Simulation summary

According to MS1, Na2Zn2SbAs [P-4m2] has an average volume per atom of 22.4 Å³/atom.
At the revTPSS level, SrCoZnGa2 [P4/mmm] shows an average volume per atom of 19.0 Å³/atom.
At the r2SCAN level, Nb2 Pt1 Ta3 [Cmmm] shows an average volume per atom of 17.4 Å³/atom.
At the LDA level, Ru [Fm-3m] (+1% biaxial strain in the (111) plane) shows an average volume per atom of 13.4 Å³/atom. In the lab, unstrained Ru (P63/mmc) shows a volume of 13.55 Å³/atom (diffraction).
At the optPBE-vdW level, Ca1 Sr4 Zn1 [P4/mmm] shows an average volume per atom of 43.3 Å³/atom.
At the r2SCAN level, Cd4SnSe2Te3 [Imm2] shows an average volume per atom of 26.8 Å³/atom.
According to r2SCAN, Li4 O1 Pb2 S5 [Cm] has an average volume per atom of 20.7 Å³/atom.
According to SG4, V6AgAu [Pm-3] has an average volume per atom of 13.9 Å³/atom.
At the r2SCAN level, Ba2 Bi1 O9 Sc1 Sn2 [Cmmm] shows an average volume per atom of 13.9 Å³/atom.
At the PBEsol level, La1 Lu1 Se3 [Pnma] shows an average volume per atom of 26.4 Å³/atom.
According to PBEsol, In3GaAl4SbAs7 [Pm] (+1.2% biaxial strain in the (100) plane) has an average volume per atom of 25.9 Å³/atom.
According to r2SCAN, As1 La3 S3 [P21/m] (-1.6% uniaxial strain along [001]) has an average volume per atom of 29.0 Å³/atom.
At the SevenNet-l3i5 (machine-learned potential) level, Ag3 Cu2 Ir1 Ni1 [Cm] shows an average volume per atom of 14.9 Å³/atom.
According to PBEsol, Bi5 In1 Sr2 [Cmmm] has an average volume per atom of 30.4 Å³/atom.
According to PET-OMat-S (machine-learned potential), OsPt6Ni [P4/mmm] has an average volume per atom of 14.9 Å³/atom.
At the PBEsol level, H2 S1 Te1 Y2 [P-3m1] shows an average volume per atom of 16.5 Å³/atom.
According to PBEsol, F6 Ni1 Pt1 [R-3] has an average volume per atom of 11.8 Å³/atom. In experiments on it, the volume is 12.00 Å³/atom (diffraction).
According to CHGNet 0.3.0 (machine-learned potential), Al1 Cu3 Ga1 Hf2 Ni1 [P3m1] (at 5 GPa) has an average volume per atom of 14.5 Å³/atom.
At the PET-MAD-S 1.6 (machine-learned potential) level, Al1 Rh7 [Fm-3m] (-0.75% biaxial strain in the (001) plane) shows an average volume per atom of 13.5 Å³/atom.
At the r2SCAN level, Ge2 O12 Y5 [C2/m] shows an average volume per atom of 12.7 Å³/atom.
At the r2SCAN level, ordered SrTe0.5Se0.5 [P4/mmm] shows an average volume per atom of 30.9 Å³/atom.
At the rev-vdW-DF2 level, W3MoSe4Te4 [Pm] shows an average volume per atom of 24.1 Å³/atom.
According to PBEsol, ordered FeSi0.75Ge1.25 [C2] has an average volume per atom of 15.5 Å³/atom.
According to PET-OMAD-S (machine-learned potential), Al7 Bi2 P1 Sb4 [R3m] has an average volume per atom of 28.5 Å³/atom.
At the PET-OMAD-S (machine-learned potential) level, C1 Ge1 Si6 Sn4 [P1] shows an average volume per atom of 22.1 Å³/atom.
At the PET-OMat-S (machine-learned potential) level, Rb1 S2 V1 [R-3m] shows an average volume per atom of 22.0 Å³/atom.
At the r2SCAN level, Hf2 Mn1 Pt9 [I4/mmm] (remark: not the ground state) shows an average volume per atom of 15.7 Å³/atom.
According to HSE06, B2 YbIn has an average volume per atom of 28.7 Å³/atom. Measurements on it find a volume of 27.60 Å³/atom (diffraction).
According to OFR2, Cs2 H6 Ni1 Pd1 [P-3m1] has an average volume per atom of 16.1 Å³/atom.
According to r2SCAN+D3(BJ)-ATM, C4H6N4O3S2 [P-1] has an average volume per atom of 10.6 Å³/atom. When C4H6N4O3S2 (P-1) is measured, the volume is 10.81 Å³/atom (100 K, diffraction).
According to r2SCAN, Nb1 Si2 Zr1 [P-6m2] (at 5 GPa) has an average volume per atom of 17.5 Å³/atom.
At the MACE-MPA-0 (machine-learned potential) level, Ni2 Pd1 Sn2 [P3m1] (+0.5% biaxial strain in the (0001) plane) shows an average volume per atom of 16.9 Å³/atom.